Calculated properties

formula, space group, case, theory, remark, result, observed
GaAlAsSb, Cm, "(010)-oriented surface, 8.0 Å thick film", HSE03, -, calculated Eg 0.00 eV, -
zircon gadolinium orthovanadate, -, "(100)-oriented surface, 3.6 Å thick film", HSE06, -, VBM depth below vacuum 8.02 eV, -
ZrAuZn2, F-43m, "cadmium on the zinc site (Cd_Zn) (next to 4 Au and 4 Zn), site fraction 1/16", PBEsol, -, substitution energy E_sub 0.10 eV, -
TaWSSe3, P3m1, "Ga substituting for W (next to 6 Se), 1 in 6", HSE06+D3(BJ), -, substitution energy E_sub 3.97 eV, -
ScPd2Sn, P6_3/mmc, -, r2SCAN, -, volume per atom 18.5 Å3/atom, ScPd2Sn (Fm-3m): volume 17.19 Å³/atom (diffraction)
Pt2NiAl3, P-4m2, -, LDA, -, DOS within ~0.4 eV of EF 0.505 states/eV per atom, -
Sr2NiZn3Ga4, C222, "lead on the gallium site (Pb_Ga) (site 1 of 3), site fraction 1/12", N12, -, DOS within ~0.4 eV of EF 0.477 states/eV per atom, -
Mg5Pd, P4/mmm, -, r²SCAN+SOC, -, DOS within ~0.2 eV of EF 0.321 states/eV per atom, -
CrSbS3 (chromium antimony trisulfide), Pnma, "phosphorus on the sulfur site (P_S) (next to 2 Cr and 1 Sb), site fraction 1/24", PBEsol+DMFT, -, maximum long-time d-shell magnetic moment in the paramagnetic phase 3.103 Bohr magnetons; largest instantaneous d-electron local moment 3.316 Bohr magnetons, -
Ga4As3Sb, Pmm2, "neutral arsenic vacancy defect (Vac_As) (site 1 of 2), 32-atom cell, μi = μi(pure element)", HSE06, doubtful: it includes the strain energy of another functional's geometry, ΔEf 3.75 eV, -
Pb2CdS2Se, I4/mmm, "Bi substituting for Pb, 1 in 10", PBEsol, -, unit-cell parameter a 4.118 angstrom; c-axis length 17.40 angstrom; mean distance between the dopant and its 6 nearest neighbours 2.860 angstrom; volumetric strain based on volume per atom -0.120 %, -
Lu2Te3, Fddd, -, PET-OMAD-S (machine-learned potential), -, volume per atom 31.5 Å3/atom, -
YScAlN3, P3m1, "neutral yttrium vacancy defect (Vac_Y) (site 2 of 2), 48-atom cell, μi = μi(pure element)", SevenNet-l3i5 (machine-learned potential), -, ΔEf 6.28 eV, -
Co20Al3B6, Fm-3m, "Br substituting for B, 1 in 6", r2SCAN, -, DOS within ~0.4 eV of EF 0.812 states/eV per atom; spin polarization near the Fermi level -54.47 %; maximum atom-resolved spin moment 1.630 Bohr magnetons, -
RhPd2Cu9, P4/mmm, "Pt substituting for Pd, 1 in 8", r²SCAN+D3(BJ)-ATM, -, substitution energy E_sub -0.25 eV, -
RuIn2, P4/mmm, -, GAM, -, volume per atom 22.3 Å3/atom, -
Ca2ZnNAs, P21/m, "(100) surface, 19.0 Å film", PBEsol, -, surface energy 0.78 J/m^2, -
K2AlH5, P4/mmm, "lead on the aluminum site (Pb_Al), site fraction 1/4", optB88-vdW, "doubtful: the moment doesn't fit the electron count, so bands are partly filled on this k-mesh", cell spin magnetic moment 0.556 Bohr magnetons; maximum atom-resolved spin moment 0.099 Bohr magnetons, -
BaMgS2, -, "(001) slab, thickness ≈ 9 Å, indices referred to the ordered cell", TASK, -, calculated Eg 3.63 eV, -
RbMgCrF6, P312, "nickel on the chromium site (Ni_Cr), site fraction 1/6", PBEsol, "doubtful: the moment doesn't fit the electron count, so bands are partly filled on this k-mesh", cell spin magnetic moment 16.59 Bohr magnetons; maximum atom-resolved spin moment 2.437 Bohr magnetons, -
Mg4AgGa5, P4/mmm, -, r²SCAN+SOC, doubtful: it includes the strain energy of another functional's geometry, formation enthalpy -0.09 eV per atom, -
Zr2Ti3NbN6, P3m1, -, r²SCAN+D3(BJ)-ATM, -, DOS within ~0.4 eV of EF 0.389 states/eV per atom, -
W2MoSe2Te4, P-6m2, "iron on the molybdenum site (Fe_Mo), site fraction 1/4", HSE06, doubtful: it includes the strain energy of another functional's geometry, substitution energy E_sub 2.66 eV, -
SrCaPd6Ga, Cm, -, PET-OMAD-S (machine-learned potential), -, Voigt–Reuss–Hill shear modulus 34.19 GPa; polycrystalline Young's modulus (Hill) 92.57 GPa; highest zone-center phonon frequency of the computed cell 267.0 1/cm; ΔE_mix vs. C2/m Ca2Pd6Ga and C2/m Sr2Pd6Ga 2.903 meV/atom; ν_VRH 0.354; longitudinal wave speed cL in a polycrystal 4.212 km s⁻¹, -